Calculated properties

1. chalcopyrite AgGaTe2: PET-OMAD-S (machine-learned potential) G_VRH 17.35 GPa, aggregate Young's modulus Y (VRH) 46.23 GPa, C11 61.86 GPa, C12 39.34 GPa, C13 38.42 GPa, C33 57.93 GPa
2. Sn4TeSe3 (Pm-3m): PBEsol G_VRH 28.91 GPa, aggregate Young's modulus Y (VRH) 73.82 GPa, max. Γ phonon freq. (computed cell) 117.3 1/cm, Poisson's ratio ν_H in the Hill approximation 0.277, longitudinal acoustic velocity (polycrystalline average) 3.842 km s⁻¹, polycrystalline transverse sound velocity 2.135 km s⁻¹
3. nitratine (NNaO3) (R-3c, no. 167): PET-OMAD-S (machine-learned potential) G_VRH 15.28 GPa, aggregate Young's modulus Y (VRH) 38.85 GPa, C11 60.12 GPa, C12 21.46 GPa, C13 17.33 GPa, C33 33.73 GPa [experimental value: shear modulus = 12 GPa (nitratine, single crystal, 298 K, isotropic average), C11 = 54.6 GPa (nitratine, single crystal, 298 K), C12 = 21 GPa (by ultrasonic pulse echo, on a single crystal), C13 = 17.96 GPa (ultrasonic), C33 = 32.8 GPa (by ultrasonic pulse echo, on a single crystal)]
4. zinc-blende CdSe: PBEsol G_VRH 15.37 GPa, aggregate Young's modulus Y (VRH) 41.97 GPa, C11 63.72 GPa, C12 46.25 GPa, C44 22.43 GPa [experimental value: CdSe (F-43m): Young's modulus = 53 GPa (film, on GaSb (211)B substrate, nanoindentation); CdSe (P63mc): shear modulus = 15 GPa (polycrystal, 298 K)]
5. KF (Fm-3m): PBE G_VRH 16.85 GPa, aggregate Young's modulus Y (VRH) 42.55 GPa, C11 61.04 GPa, C12 14.25 GPa, C44 13.50 GPa, max. Γ phonon freq. (computed cell) 194.1 1/cm [experimental value: shear modulus = 16 GPa, Young's modulus = 41 GPa, C11 = 64.9 GPa (single crystal, 300 K), C12 = 14.6 GPa (NaCl structure, single crystal, 298 K, adiabatic, ultrasonic), C44 = 12.5 GPa (single crystal, 300 K)]
6. C2GeSi (P-4m2, no. 115), ε_biax = -1% in the (100) plane: PBEsol G_VRH 170.0 GPa, aggregate Young's modulus Y (VRH) 404.8 GPa, strain energy 3.730 meV per atom, average in-plane stress (σ_xx + σ_yy)/2 (tensile > 0) -5.220 GPa, Poisson's ratio ν_H in the Hill approximation 0.191
7. hexagonal La2O3 (P-3m1, no. 164), at a pressure of 4 GPa: PET-OMAD-S (machine-learned potential) (remark: doubtful: it relaxed to a cell whose proportions differ from the given one's by over 8%) G_VRH 102.5 GPa, aggregate Young's modulus Y (VRH) 256.9 GPa, C11 438.2 GPa, C12 90.95 GPa, C13 95.73 GPa, C33 209.8 GPa
8. 2H-Si, ε_biax = +1% in the (0001) plane: PBEsol G_VRH 60.19 GPa, aggregate Young's modulus Y (VRH) 146.8 GPa, C11 177.0 GPa, C12 47.30 GPa, C13 32.95 GPa [experimental value: unstrained Si (Fd-3m): shear modulus = 68.1 GPa (Voigt average of single-crystal constants); unstrained Si (phase not stated): Young's modulus = 160 GPa (polycrystal, microscale structure)]
9. indium aluminum nitride (InAlN2) (R-3m, no. 166), ε_biax = -1% in the (0001) plane: PBEsol G_VRH 144.6 GPa, aggregate Young's modulus Y (VRH) 358.5 GPa, C11 444.4 GPa, C12 141.4 GPa, C13 100.3 GPa
10. GeMgN2 (R-3m, no. 166): PET-MAD-S 1.6+D3(BJ) (machine-learned potential) G_VRH 163.7 GPa, aggregate Young's modulus Y (VRH) 392.1 GPa, C11 489.0 GPa, C12 145.3 GPa, C13 46.88 GPa, C33 493.9 GPa
11. calcium oxide (CaO): LDA G_VRH 86.99 GPa, aggregate Young's modulus Y (VRH) 213.1 GPa, C11 261.2 GPa, C12 63.16 GPa, C44 79.79 GPa, Poisson's ratio ν_H in the Hill approximation 0.225 [experimental value: shear modulus = 81.2 GPa (lime, 298 K), Young's modulus = 181 GPa (polycrystal, 273 K), C11 = 224 GPa (cubic), C12 = 59 GPa (NaCl type, single crystal, 298 K, adiabatic), C44 = 80.6 GPa (cubic), Poisson's ratio = 0.218 (rock salt, single crystal, 298 K, Hill average from single-crystal constants, ultrasonic pulse)]
12. trigonal Mg3Sb2, at a pressure of 2 GPa: PBEsol G_VRH 22.04 GPa, aggregate Young's modulus Y (VRH) 58.19 GPa, C11 86.68 GPa, C12 47.67 GPa, C13 30.66 GPa, C33 93.52 GPa [experimental value: Mg3Sb2 (P-3m1) at ambient pressure: shear modulus = 15.7 GPa (resonant ultrasound spectroscopy), Young's modulus = 41 GPa (approximate value)]
13. WRu2Al (Fm-3m): MACE-MPA-0 (machine-learned potential) G_VRH 84.46 GPa, aggregate Young's modulus Y (VRH) 231.7 GPa, C11 355.4 GPa, C12 272.5 GPa, C44 135.5 GPa, Poisson's ratio ν_H in the Hill approximation 0.371
14. L12 Cu3Pt: PBEsol G_VRH 62.12 GPa, aggregate Young's modulus Y (VRH) 169.0 GPa, C11 247.1 GPa, C12 179.8 GPa, C44 93.51 GPa, Poisson's ratio ν_H in the Hill approximation 0.361
15. scandium aluminum nitride (ScAlN2) (P4/nmm, no. 129), ε_biax = +2.4% in the (001) plane: PBEsol G_VRH 152.0 GPa, aggregate Young's modulus Y (VRH) 360.9 GPa, C11 373.4 GPa, C12 15.63 GPa, C13 133.8 GPa
16. AlGa3Sb4 (P-43m): PET-OMAD-S (machine-learned potential) G_VRH 27.01 GPa, aggregate Young's modulus Y (VRH) 68.30 GPa, max. Γ phonon freq. (computed cell) 308.8 1/cm, enthalpy of mixing ΔH_mix from the F-43m end members GaSb and AlSb 2.856 meV per atom, Poisson's ratio ν_H in the Hill approximation 0.265, H_V (empirical estimate) 4.078 GPa
17. magnesium oxide (MgO): PBEsol G_VRH 127.6 GPa, aggregate Young's modulus Y (VRH) 303.0 GPa, C11 300.5 GPa, C12 91.71 GPa, C44 146.0 GPa, Poisson's ratio ν_H in the Hill approximation 0.187 [experimental value: shear modulus = 130.8 GPa (periclase, single crystal, 298 K, Hill average from single-crystal moduli), Young's modulus = 320 GPa (cubic), C11 = 296 GPa (single crystal, 298 K), C12 = 95.1 GPa (rock salt, single crystal, 300 K, Brillouin light scattering with XRD), C44 = 154.6 GPa (rock-salt, single crystal, 293 K), Poisson's ratio = 0.173 (isotropic-solid value)]
18. AlGaNP (Pmm2, no. 25): PBEsol G_VRH 64.19 GPa, aggregate Young's modulus Y (VRH) 163.7 GPa, Poisson's ratio ν_H in the Hill approximation 0.275, H_V (empirical estimate) 9.693 GPa, longitudinal acoustic velocity (polycrystalline average) 7.285 km s⁻¹, polycrystalline transverse sound velocity 4.056 km s⁻¹
19. indium scandium nitride (InScN2) (P-4m2, no. 115): PET-OMAD-S (machine-learned potential) G_VRH 43.14 GPa, aggregate Young's modulus Y (VRH) 117.1 GPa, C11 219.2 GPa, C12 75.52 GPa, C13 116.2 GPa, C33 173.9 GPa
20. Ni-W-Mo-Al compound NiWMoAl (F-43m, no. 216): r2SCAN G_VRH 62.14 GPa, aggregate Young's modulus Y (VRH) 170.4 GPa, C11 264.3 GPa, C12 198.0 GPa, C44 94.52 GPa, Poisson's ratio ν_H in the Hill approximation 0.371
21. wurtzite ZnO (P63mc), at 12 GPa: PBEsol G_VRH 28.48 GPa, aggregate Young's modulus Y (VRH) 81.54 GPa, C11 238.0 GPa, C12 185.2 GPa, C13 172.3 GPa [experimental value: ZnO (P63mc) at ambient pressure: C11 = 210 GPa (single crystal); ZnO (wurtzite, P63mc) at ambient pressure: Young's modulus = 124 GPa, C13 = 104.2 GPa; ZnO (zincite, P63mc) at ambient pressure: shear modulus = 46.8 GPa (single crystal, 298 K), C12 = 121.1 GPa (single crystal, 298 K)]
22. Pt-Au compound PtAu (P4/mmm, no. 123): PET-OMAD-S (machine-learned potential) G_VRH 34.14 GPa, aggregate Young's modulus Y (VRH) 97.35 GPa, max. Γ phonon freq. (computed cell) 176.2 1/cm, mixing energy relative to Pt and Au in the Fm-3m structure 72.85 meV per atom, Poisson's ratio ν_H in the Hill approximation 0.426, longitudinal acoustic velocity (polycrystalline average) 3.586 km s⁻¹
23. gamma-TiAl (P4/mmm): PET-OMAD-S (machine-learned potential) G_VRH 61.78 GPa, aggregate Young's modulus Y (VRH) 155.5 GPa, max. Γ phonon freq. (computed cell) 327.9 1/cm, Poisson's ratio ν_H in the Hill approximation 0.259, longitudinal acoustic velocity (polycrystalline average) 6.942 km s⁻¹, polycrystalline transverse sound velocity 3.960 km s⁻¹ [experimental value: TiAl (γ, P4/mmm): shear modulus = 75.7 GPa (298 K), Young's modulus = 170 GPa (approximate value), Poisson's ratio = 0.238]
24. zinc-blende BeTe: PBEsol G_VRH 40.69 GPa, aggregate Young's modulus Y (VRH) 99.66 GPa, C11 99.94 GPa, C12 40.48 GPa, C44 50.21 GPa, max. Γ phonon freq. (computed cell) 542.4 1/cm [experimental value: BeTe (F-43m): C11 = 89 GPa (film, Raman frequencies of folded acoustic phonons)]